Simulation summary

HSE06 run on monoclinic Zn₄Cd₂Be₆Te₁₁Br (Cm, monoclinic), intermediate pair configuration (remark: doubtful) finished: computed width of the largest electronic gap close to EF = 1.524 eV
PBE0 run on triclinic Ge₂Bi₂Te₅ (P1, triclinic), point defect V(Te)× (site 6 of 10), 36 atoms per supercell (remark: doubtful) finished: computed width of the largest electronic gap close to EF = 1.266 eV, computed electronic gap between occupied and empty levels = 1.266 eV
r2SCAN run on orthorhombic InSc₃Y₂N₆ (Pmm2, orthorhombic) finished: computed width of the largest electronic gap close to EF = 0.867 eV, computed electronic gap between occupied and empty levels = 0.867 eV
HSE06 run on orthorhombic magnesium silicon nitride, point defect Nb(Si), 1 of 8 replaced finished: computed width of the largest electronic gap close to EF = 3.000 eV, computed electronic gap between occupied and empty levels = 1.831 eV, net spin magnetic moment per cell = 1 Bohr magnetons; vs measured: undoped MgSiN2 (wurtzite-type superstructure, orthorhombic, Pna21): band gap 5.6 eV (powder, X-ray absorption and emission spectroscopy)
HSE06 run on orthorhombic ZnCa₂BaSe₄ (Cmcm, orthorhombic) finished: computed width of the largest electronic gap close to EF = 2.617 eV, computed electronic gap between occupied and empty levels = 2.617 eV
HSE06 run on rhombohedral Ga₇P₂As₃Sb₂ (R3m, rhombohedral), point defect N(P) (site 1 of 2), N doping level: 25% finished: computed width of the largest electronic gap close to EF = 0.202 eV, computed electronic gap between occupied and empty levels = 0.202 eV
HSE06 run on Ca2Mn2O2SSe (P1) finished: computed width of the largest electronic gap close to EF = 3.321 eV, computed electronic gap between occupied and empty levels = 3.321 eV, maximum site-projected spin moment = 4.108 Bohr magnetons
HSE06+D3(BJ) run on 2H-gallium(II) sulfide, point defect Ca(Ga), 1 of 16 replaced finished: computed width of the largest electronic gap close to EF = 1.165 eV, computed electronic gap between occupied and empty levels = 1.165 eV, net spin magnetic moment per cell = 1 Bohr magnetons, maximum site-projected spin moment = 0.168 Bohr magnetons; vs measured: undoped GaS (P63/mmc): band gap 2.5 eV
HSE06 run on 1T-platinum disulfide, point defect Re(Pt), 1 of 9 replaced finished: computed width of the largest electronic gap close to EF = 1.163 eV, computed electronic gap between occupied and empty levels = 1.163 eV, net spin magnetic moment per cell = 3 Bohr magnetons, maximum site-projected spin moment = 2.483 Bohr magnetons; vs measured: undoped PtS2 (P-3m1): band gap 0.7 eV (powder, quoted from Hulliger)
HSE06 run on rhombohedral Sn₂Na₃F₆Cl (R3̄c, rhombohedral), point defect Ca(Na) (site 2 of 2), 1 of 6 replaced (remark: doubtful: the cells may be in different spin or electronic states, so their differences needn't come from the stated change) finished: computed width of the largest electronic gap close to EF = 2.036 eV, net spin magnetic moment per cell = 0.000 Bohr magnetons, maximum site-projected spin moment = 0.000 Bohr magnetons; vs measured: undoped Sn2Na3F6Cl (R-3c): optical gap 3.88 eV (UV-vis-NIR diffuse reflectance edge)
GW (G0W0@r²SCAN) run on LiInSe2 (I41/amd), Te substituting for Se, 1 in 16 finished: computed width of the largest electronic gap close to EF = 0.988 eV, computed electronic gap between occupied and empty levels = 0.988 eV; vs measured: undoped LiInSe2 (Pna21): band gap 2.83 eV (300 K, UV-vis-NIR transmission)
DD-PBE0 run on BiO2 (P-1), Ru substituting for Bi (6-fold site), 1 in 12 finished: computed width of the largest electronic gap close to EF = 1.657 eV, computed electronic gap between occupied and empty levels = 1.657 eV, net spin magnetic moment per cell = 3 Bohr magnetons, maximum site-projected spin moment = 1.724 Bohr magnetons; vs measured: undoped BiO2 (C2/c): optical gap 2.0 eV (at an unstated temperature)
DD-RSH-CAM run on tetragonal K₃SeO₄F (I4/mcm, tetragonal), point defect Br(F), 1 of 4 replaced finished: computed width of the largest electronic gap close to EF = 8.590 eV, computed electronic gap between occupied and empty levels = 8.590 eV
DSH run on tetragonal ScSi₂TaO₈ (I4̄, tetragonal), point defect V(O)× (site 1 of 2), 48 atoms per supercell finished: computed width of the largest electronic gap close to EF = 3.601 eV, computed electronic gap between occupied and empty levels = 3.601 eV
HSE06 run on rhombohedral Ni₂TiHfSi₂ (R3m, rhombohedral) finished: computed width of the largest electronic gap close to EF = 0.949 eV, computed electronic gap between occupied and empty levels = 0.949 eV
r²SCAN+rVV10 run on Cd5HgS2Se4 (P3), Sb substituting for S (next to 3 Cd and 1 Hg), 16.7% Sb finished: computed width of the largest electronic gap close to EF = 0.491 eV, computed electronic gap between occupied and empty levels = 0.000 eV
HSE06 run on tetragonal Al₂GeSe (I4̄2d, tetragonal) finished: computed width of the largest electronic gap close to EF = 1.829 eV, computed electronic gap between occupied and empty levels = 1.829 eV
SOGGA11 run on rhombohedral PbCaNa₂Cl₆ (R3, rhombohedral), point defect Se(Cl) (site 2 of 2), 1 of 18 replaced finished: computed width of the largest electronic gap close to EF = 4.271 eV, computed electronic gap between occupied and empty levels = 0.113 eV
mBJ run on tetragonal cadmium germanium nitride (I4̄2d, tetragonal), point defect Ag(Cd), Ag doping level: 25% finished: computed width of the largest electronic gap close to EF = 1.319 eV, computed electronic gap between occupied and empty levels = 0.000 eV
HSE06 run on stannite copper zinc germanium sulfide (I4̄2m, tetragonal), point defect Cr(Zn), 1 of 5 replaced finished: computed width of the largest electronic gap close to EF = 1.551 eV, computed electronic gap between occupied and empty levels = 1.551 eV, net spin magnetic moment per cell = 4 Bohr magnetons, maximum site-projected spin moment = 3.488 Bohr magnetons; vs measured: undoped Cu2ZnGeS4 (stannite, I-42m): band gap 2.25 eV (300 K, direct)
LDA run on RbIO2F2 (Pca21) finished: computed width of the largest electronic gap close to EF = 4.450 eV, computed electronic gap between occupied and empty levels = 4.450 eV
HSE06 run on tetragonal HgK₂GeSe₄ (I4̄2m, tetragonal) finished: computed width of the largest electronic gap close to EF = 2.502 eV, computed electronic gap between occupied and empty levels = 2.502 eV
HSE06 run on SiAs2, neutral As vacancy (site 3 of 4) in a sheet, 48-atom cell finished: computed width of the largest electronic gap close to EF = 0.669 eV, computed electronic gap between occupied and empty levels = 0.623 eV, net spin magnetic moment per cell = 1 Bohr magnetons, maximum site-projected spin moment = 0.206 Bohr magnetons
DD-RSH-CAM run on tetragonal WCdBa₂O₆ (I4/m, tetragonal), point defect Ca(Ba), 1 of 6 replaced finished: computed width of the largest electronic gap close to EF = 5.680 eV, computed electronic gap between occupied and empty levels = 5.680 eV